compound & symmetry & system & measured & theory & remark & result \\
\hline
KHCl$_2$ & I4/mcm & constrained to the KHBr$_2$ lattice & - & HLE17 & - & theoretical band gap 6.8 eV \\
Zr$_2$PdN & R3m & constrained to the Ti$_2$PdN lattice & - & r²SCAN+rVV10 & - & density of states within about 0.2 eV of the Fermi energy 0.398 states/eV per atom; ⟨v$_F$⟩ 4.301 10⁵ m/s \\
SrCaAuBi & F-43m & - & - & rSCAN & - & theoretical minimum vertical band gap 0.495 eV \\
Al$_5$AsSb$_4$ & R3m & under uniaxial strain of +2% in the [1$\bar{1}$00] direction & - & HSE06 & - & theoretical minimum vertical band gap 0.976 eV; total energy per atom referenced to zero strain 3.106 meV per atom; uniaxial stress σ (positive in tension) 1.781 GPa \\
AuCd & Pnma & - & AuCd (Pm-3m): volume 18.30 Å³/atom (diffraction) & r2SCAN & - & V/N 19 Å³/atom \\
CsYSTe & R3m & - & - & PBEsol & - & direction-averaged hole mass m$_h$ (harmonic mean) 0.387 mₑ; shear modulus (VRH average) 21.96 GPa; VRH Young's modulus 54.98 GPa; second-order elastic constant C$_{11}$ 65.85 GPa; second-order elastic constant C$_{12}$ 19.08 GPa \\
In$_4$SeS$_3$ & Cm & - & - & MACE-MPA-0+D3(BJ) (machine-learned potential) & - & heat of formation -0.6 eV/atom \\
TiBiS$_2$ & P$\bar{6}$m2 & - & - & LDA & without LO-TO splitting & maximum zone-center phonon frequency (no LO-TO splitting) 425 cm^-1 \\
MnNi$_3$ & R$\bar{3}$m & - & - & r2SCAN & - & unit-cell parameter a 5.015 Å; c lattice constant 6.145 Å; density 8.597 g/cm3; average nearest-neighbor distance 2.508 Å; mean interatomic distance between manganese and its 12 nearest neighbouring atoms 2.508 Å \\
IrPtCuAl & F$\bar{4}$3m & - & - & N12 & - & B$_0$ 223 GPa \\
Mg2Zn3CdO6 & P1 & - & - & WC & - & V/N 13 Å³/atom \\
CuAgGaBO4 & I-4 & - & - & r²SCAN+D4 & - & heat of formation -1.5 eV/atom \\
Hf2ZrTi3Nb3Pd3 & Cmm2 & - & - & r2SCAN & - & heat of formation -0.3 eV/atom \\
Mg$_2$C$_3$ & C2/m & - & - & PBEsol & - & lowest zone-center optical phonon frequency (negative if imaginary) 229.3 cm^-1 \\
VMn$_3$Ga$_2$C$_2$ & P3m1 & - & - & optPBE-vdW & - & V/N 11 Å³/atom \\
cubic BAs & - & under uniaxial strain of +3% in the [001] direction & - & r2SCAN & - & total energy per atom referenced to zero strain 10.11 meV per atom; uniaxial stress σ (positive in tension) 7.933 GPa \\
TaCu$_5$ & P$\bar{6}$2m & - & - & PBEsol & without LO-TO splitting & maximum zone-center phonon frequency (no LO-TO splitting) 236 cm^-1 \\
Au2BrI & P42cm & - & - & LDA & - & heat of formation -0.2 eV/atom \\
InGaPAs & Pmm2 & - & - & PBEsol & - & theoretical minimum vertical band gap 0.256 eV \\
SrZn$_4$Pd & P$\bar{6}$m2 & - & - & r2SCAN & - & density 6.890 g/cm3; average nearest-neighbor distance 2.728 Å; unit-cell parameter a 5.460 Å; c lattice constant 4.253 Å; mean interatomic distance between zinc and its 6 nearest neighbouring atoms 2.665 Å; mean interatomic distance between palladium and its 6 nearest neighbouring atoms 2.641 Å \\
ZnGaSnSb$_3$ & Imm2 & - & - & PBEsol & doubtful & density of states within about 0.4 eV of the Fermi energy 0.107 states/eV per atom \\
Ba$_2$HgGe & Fm$\bar{3}$m & - & - & r2SCAN & - & density of states within about 0.2 eV of the Fermi energy 0.063 states/eV per atom; shear modulus (VRH average) 20.13 GPa; VRH Young's modulus 49.71 GPa; second-order elastic constant C$_{11}$ 56.43 GPa; second-order elastic constant C$_{12}$ 18.59 GPa; second-order elastic constant C$_{44}$ 20.99 GPa \\
Mg$_2$Cd$_2$HgTe$_5$ & Imm2 & (100) biaxial strain, ε$_∥$ = +1.6%, ε$_⊥$ = 0 & - & PBEsol & doubtful & mean electronic dielectric constant ε$_∞$ 8.216; directionally averaged long-wavelength refractive index 2.866 \\
Cd$_3$BeSeTe$_3$ & R3m & - & - & PET-OMAD-S (machine-learned potential) & - & shear modulus (VRH average) 16.32 GPa; VRH Young's modulus 43.74 GPa; second-order elastic constant C$_{11}$ 66.28 GPa; second-order elastic constant C$_{12}$ 31.17 GPa; second-order elastic constant C$_{13}$ 32.79 GPa; second-order elastic constant C$_{33}$ 88.35 GPa \\
Co2P2O7 & C2/m & - & - & PET-OMat-S (machine-learned potential) & - & lowest zone-center optical phonon frequency (negative if imaginary) 93.23 cm^-1 \\
Lu$_2$ZrO$_5$ & C2/c & - & - & HSE06 & - & theoretical minimum vertical band gap 6.024 eV \\
Sc$_2$InAl$_2$N$_5$ & R$\bar{3}$m & P = 4 GPa & - & PBEsol & - & V/N 10 Å³/atom \\
PN2Br5 & P1 & - & - & rVV10 & - & shear modulus (VRH average) 3.19 GPa; VRH Young's modulus 8.14 GPa; ν (Hill average) 0.276 \\
CaO$_2$ & Immm & biaxial ε$_∥$ = -0.75%, (100) plane & - & PBEsol & - & lowest zone-center optical phonon frequency (negative if imaginary) 220.8 cm^-1; direction-averaged lattice contribution to the thermal conductivity at 300 K 12.64 W m⁻¹ K⁻¹; orientation-averaged phonon thermal conductivity at 300 K for isotopically pure material 12.75 W m⁻¹ K⁻¹ \\
Ag$_3$Au$_3$TaNbS$_8$ & C222 & - & - & PET-MAD-S 1.6 (machine-learned potential) & - & shear modulus (VRH average) 13.91 GPa; VRH Young's modulus 35.64 GPa; highest Γ-point phonon frequency of the simulation cell 396.3 cm^-1; mixing enthalpy with respect to P$\bar{4}$m2 Ag$_6$TaNbS$_8$ and P$\bar{4}$m2 Au$_6$TaNbS$_8$ -4.814 meV per atom; ν (Hill average) 0.281; isotropic aggregate V$_P$ 2.856 km/s \\
TiAgF$_6$ & P$\bar{1}$ & - & - & PBEsol & - & lowest zone-center optical phonon frequency (negative if imaginary) 71.31 cm^-1 \\
SnSiC & P$\bar{3}$m1 & under uniaxial strain of +3% in the [1$\bar{1}$00] direction & - & r2SCAN & without LO-TO splitting & maximum zone-center phonon frequency (no LO-TO splitting) 834 cm^-1 \\